Computed values

According to r2SCANh, calcium indate (space group Cmcm, No. 63) (+1.5% (100) biaxial strain, out-of-plane dimension fixed) has a computed minimum direct band gap of 3.110 eV, an energy relative to the unstrained structure of 6.640 meV per atom and a ⟨σ∥⟩ (tension positive) of 5.476 GPa. Measurements on unstrained CaIn2O4 (orthorhombic, Pnma) find a band gap of 3.88 eV (powder, diffuse reflectance).